DFT (r2SCAN) run on Fe2NiH in P-3m1 finished: volume = 9.1 Å³/atom
r²SCAN+rVV10 run on Tl5VO5 in I-4 finished: volume = 21.3 Å³/atom
r²SCAN+rVV10 run on Mg4Pt3Cd in Im-3m finished: volume = 16.2 Å³/atom
DFT (r2SCAN) run on Hf2Pt2InSb in I-42d finished: volume = 21.2 Å³/atom
DFT (r2SCAN) run on WGaSi in P4/nmm finished: volume = 14.3 Å³/atom
r²SCANh run on Na2Zn4W4SiO16F6 in P-1 finished: volume = 11.3 Å³/atom
DFT (r2SCAN) run on molybdic anhydride (MoO3) in P-1 finished: volume = 13.4 Å³/atom; vs measured: MoO3 (Pnma): volume = 12.68 Å³/atom (293 K, diffraction)
DFT (r2SCAN) run on Bi3SbAs2 in Cm, non-spin-polarized finished: volume = 30.4 Å³/atom
DFT (r2SCAN) run on SrTiPd2Bi2 in I-42d finished: volume = 24.3 Å³/atom
HSE06+D3 run on PtGa2Te4 in P-3m1 finished: volume = 25.9 Å³/atom
DFT (r2SCAN) run on Li3MgGe3O8 in R-3m finished: volume = 9.6 Å³/atom
DFT (r2SCAN) run on RbB2PO6 in I41/acd finished: volume = 11.7 Å³/atom
DFT (r2SCAN) run on ZnBeSe2 in P-4m2 finished: volume = 19.9 Å³/atom
revTPSS run on Nb12CdSb3 in Fm-3 finished: volume = 18.2 Å³/atom
r²SCAN+rVV10 run on AlIrSe3 in Pnma finished: volume = 23.2 Å³/atom
DFT (r2SCAN) run on lithium aluminum disulfide (LiAlS2) in P-4m2 finished: volume = 19.5 Å³/atom